DFT results

GGA-PBE run on HfZrN2 [P-6m2] finished: formation energy = -1.72 eV/atom
SCAN run on IrPdNi2Si4 [Pm] (remark: doubtful: it includes the strain energy of another functional's geometry) finished: formation energy = -0.59 eV/atom
GGA-PBEsol run on In2AsSb [P-4m2] finished: formation energy = -0.12 eV/atom
PET-OMat-S (machine-learned potential) run on rhombohedral Ge2C3 [R-3m] (remark: doubtful: it includes the strain energy of another functional's geometry) finished: formation energy = 0.70 eV/atom
DFT-LDA run on monoclinic In5Ga3P3Sb5 [Pm] (remark: doubtful: it includes the strain energy of another functional's geometry) finished: formation energy = -0.11 eV/atom
r2SCAN meta-GGA run on rhombohedral Ga3Al2N2As3 [R3m] (remark: doubtful: it includes the strain energy of another functional's geometry) finished: formation energy = -0.33 eV/atom
GGA-PBEsol run on SnGe7 [Amm2] finished: formation energy = 0.12 eV/atom
r2SCAN meta-GGA run on trigonal GeSnSi2O8 [P3] (remark: doubtful: it includes the strain energy of another functional's geometry) finished: formation energy = -2.29 eV/atom
PET-OMat-S (machine-learned potential) run on trigonal Zr5VC4 [P-3m1] finished: formation energy = -0.62 eV/atom
GGA-PBE run on LiTaO3 [Cmcm] finished: formation energy = -2.63 eV/atom; vs experimental value: LiTaO3 (rhombohedral, R3c): formation enthalpy -1416 kJ/mol (powder, 298 K, oxide melt solution calorimetry with thermochemical cycle)
GGA-PBEsol run on rhombohedral LiLuO2 [R-3m] finished: formation energy = -2.95 eV/atom
PET-OMat-S (machine-learned potential) run on Nb3W3Co6Ag [Cm] finished: formation energy = 0.05 eV/atom
GGA-PBE run on rhombohedral Mg2HfGeO6 [R3] finished: formation energy = -2.58 eV/atom
GGA-PBE run on monoclinic Ti3NiSi4 [Pm] (remark: doubtful: it includes the strain energy of another functional's geometry) finished: formation energy = -0.53 eV/atom
GGA-PBE run on Sc7InN8 [C2/m] finished: formation energy = -1.60 eV/atom
SevenNet-l3i5 (machine-learned potential) run on rhombohedral MgZnSn2O6 [R3] finished: formation energy = -1.80 eV/atom